First-principles data

| Compound | Space group | System | Method | Remark | Result | experiment |
|---|---|---|---|---|---|---|
| Mn$_{2}$N | P4$_{2}$/mnm | - | r2SCAN meta-GGA | - | shear modulus 68 GPa; Young's modulus 171 GPa | - |
| Ti$_{3}$Ta$_{2}$V$_{4}$WO$_{20}$ | Cmmm | - | r²SCAN+U | - | bulk modulus 230 GPa | - |
| MgTe9 | C2 | - | r²SCAN+rVV10 | - | bulk modulus 28 GPa | - |
| Ca2Hg2ZrTi3O12 | P21/c | - | r2SCAN meta-GGA | - | magnetic moment 0.0 μB per atom | - |
| ZrGe2N4 | R-3m | - | HSE06+D3 | - | computed least direct gap 2.59 eV; density 6.00 g/cm³; energy above competing phases 103 meV/atom | - |
| FeCoB2 | Pmc21 | - | r2SCAN meta-GGA | - | bulk modulus 278 GPa | - |
| ZnBe$_{2}$O$_{3}$ | Imm2 | - | HSE06 hybrid DFT | - | computed band gap 5.2 eV | - |
| ScAlCTe | Pna2$_{1}$ | - | r2SCAN meta-GGA | - | electronic permittivity 10.44; lowest optical vibration at Γ 67 cm⁻¹; highest vibration at Γ, with the longitudinal shift 836 cm⁻¹; mean frequency of the polar vibrations 133 cm⁻¹ | - |
| RbCrV3O8 | Cm | temperature: 300 | Boltzmann equation in r²SCAN+U | without scattering by spins | mean lattice thermal conductivity at 300 K by the Boltzmann equation in r2SCAN+U 7.57 W/(m K); lattice thermal conductivity in r2SCAN+U at 300 K in the worst direction 4.29 W/(m K); ratio of the lattice thermal conductivity in r2SCAN+U at 300 K in the best direction to that in the worst 3.2 | - |
| FeNi$_{3}$B$_{2}$ | Fmm2 | (111) facet | r2SCAN meta-GGA | - | surface energy 2.5 J/m² | - |
| Ge4MoReN8 | Pmma | - | r2SCAN meta-GGA | - | contrast of the reflectance between polarisations at 555 nm 5 points | - |
| Ca$_{2}$BiMnSe$_{4}$ | P4/mmm | (100) facet | r²SCAN+rVV10 | - | surface energy 0.4 J/m² | - |
| Ca$_{2}$Nb$_{2}$O$_{7}$ | P2$_{1}$ | - | HSE06 hybrid DFT | - | computed least direct gap 4.61 eV | - |
| CdNiO$_{3}$ | R-3 | (11-20) facet, spin polarisation off | r²SCAN+U | may be polar | surface energy 1.3 J/m² | - |
| BiTh$_{3}$Te$_{2}$ | P-3m1 | - | PBEsol with the coupling to phonons | - | Sommerfeld coefficient γ 9.65 mJ/(mol K²) | - |
| MgZr2N3 | C2/c | - | r2SCAN meta-GGA | - | volume 12 Å³ per atom | - |
| Cu$_{11}$CoIn$_{4}$S$_{16}$ | P-4m2 | compare: mixture | RPBE against the same mixture relaxed again | - | energy in RPBE above the mixture of its competing phases 16 meV per atom | - |
| CaGaTiN3 | Cc | (310) surface | r2SCAN meta-GGA | may be polar | surface energy 1.7 J/m² | - |
| CsTaW6SbO24(NO2) | R3 | - | r²SCAN+U | - | density 5.93 g/cm³; energy above competing phases 39 meV/atom | - |
| Tl$_{2}$AgGa$_{3}$Al$_{4}$S$_{12}$ | P2$_{1}$ | - | Boltzmann equation in r²SCAN | - | share of the lattice thermal conductivity that is tunnelling between modes in r2SCAN at 300 K 51 %; ratio of the best direction's lattice thermal conductivity to the worst's at 300 K by the Boltzmann equation in r2SCAN 1.39; lattice thermal conductivity in its worst direction at 300 K by the Boltzmann equation in r2SCAN 0.37 W/(m K); mean width of the phonons, as a share of their frequency, in r2SCAN at 300 K 4.3 %; mean lattice thermal conductivity at 300 K by the Boltzmann equation in r2SCAN 0.42 W/(m K) | - |
| V$_{2}$C | Pnma | (011) facet | r2SCAN meta-GGA | - | work function 4.2 eV | - |
| YTe$_{3}$ | P2$_{1}$/m | - | r²SCAN+rVV10 | - | magnetic moment 0.0 μB per atom | - |
| Mg$_{2}$W$_{3}$O$_{8}$ | P6$_{3}$mc | - | DD-r²SCANH with spin-orbit coupling | - | excess of the least direct gap over the band gap by DD-r2SCANH 0.07 eV | - |
| HfZrCu | P4/nmm | (203) facet | r2SCAN meta-GGA | - | surface energy 2.1 J/m² | - |
| Ni$_{3}$B | R-3c | - | r2SCAN meta-GGA | - | volume 10 Å³ per atom | Ni3B (Pnma): volume = 9.48 Å³/atom (293 K, diffraction) |
| P$_{4}$Se$_{3}$ | R3m | - | HSE06 hybrid DFT | - | computed band gap 2.4 eV | - |
| ZnAl$_{2}$GeSb$_{4}$ | Pmn2$_{1}$ | - | r²SCAN+rVV10 | - | shear modulus 32 GPa; Young's modulus 80 GPa | - |
| CuAu$_{2}$TaTe$_{4}$ | P-42c | (201) facet | r2SCAN meta-GGA | may be polar | surface energy 0.5 J/m² | - |
| Ni$_{11}$GaGe$_{4}$Si$_{2}$O$_{24}$ | P-3m1 | (0001) facet | r2SCAN meta-GGA | - | surface energy 1.3 J/m² | - |
| YIr$_{2}$O$_{6}$ | P-31m | - | HSE06 hybrid DFT | - | computed band gap 0.8 eV | - |
| AlN | Pbam | wavelength: 193, thickness: 2000, diameter: 80, bias: 5, gap: HSE06, bands: semilocal | HSE06, without spin-orbit coupling | - | computed band gap in the photodiode 5.46 eV | - |
| Cs2LuGaO4 | Cc | (010) surface | r2SCAN meta-GGA | - | surface energy 0.8 J/m² | - |